Calculations on Ta8Nb2Si5 [C2/m] with DFT (PBEsol) yield a computed bandgap of 0.00 eV.
Calculations on Ag2MnN2 [P-3m1] with DFT (r2SCAN) yield a computed bandgap of 0.00 eV.
With rev-vdW-DF2, we obtain for AgScF4 [R-3m] (at the lattice parameters of NaScF4) a computed bandgap of 2.40 eV.
Calculations on TaNbSb2O10 [Pm] (+1.5% biaxial strain in (100), no Poisson relaxation) with DFT (PBEsol) yield a CBM effective mass of 0.50 m_0.
Calculations on Mg2HfSiO6 [R3] with SevenNet-0 (machine-learned potential) yield a volume per atom of 10.3 Å³ per atom.
With PET-MAD-S 1.6 (machine-learned potential), we obtain for BaFCl [F-43m] (at 4 GPa) a volume per atom of 24.9 Å³ per atom. As measured, BaFCl (P4/nmm) at ambient pressure has a volume of 23.25 Å³/atom (diffraction).
With PBE+D3(BJ), we obtain for wurtzite CuCl [P63mc] (-1% [1-100] uniaxial strain) (remark: without LO-TO splitting) a top zone-centre optical mode of 271 cm⁻¹. Experimentally, unstrained CuCl (F-43m) has a highest zone-centre phonon of 166 cm⁻¹ (4.2 K, inelastic neutron scattering).
With PET-MAD-S 1.6 (machine-learned potential), we obtain for BaSrPt10 [P6/mmm] a volume per atom of 19.0 Å³ per atom.
With rev-vdW-DF2, we obtain for AlAsNP [P3m1] (at the lattice parameters of AlSbNP) a computed minimum direct band gap of 0.986 eV.
Calculations on Ge3SiO8 [R-3] (biaxially strained by -2.4% in the (0001) plane) with DFT (PBEsol) yield a low-frequency dielectric constant of 19.1.
With GFN1-xTB (tight binding), we obtain for In3P2As [Cc] a volume per atom of 27.0 Å³ per atom.
With PET-OMAD-S (machine-learned potential), we obtain for PbSrNb2O6 [P4/mmm] (biaxially strained by +1.2% in the (001) plane) a volume per atom of 13.3 Å³ per atom.
With PET-OMat-S (machine-learned potential), we obtain for Bi2NiAlO6 [R3] a lowest zone-center optical phonon frequency (negative if imaginary) of 104.3 cm⁻¹.
Calculations on a freestanding sheet of Mo4Se7S with DFT (PBE) (remark: doubtful) yield an electron affinity of 3.85 eV.
Calculations on a sheet of Ge4NH4Br with DFT (r2SCAN) (remark: doubtful) yield an electron affinity of 3.27 eV.
With PBE+D3(BJ), we obtain for HfTe2 [P-3m1] (under 2 GPa) a volume per atom of 27.0 Å³ per atom.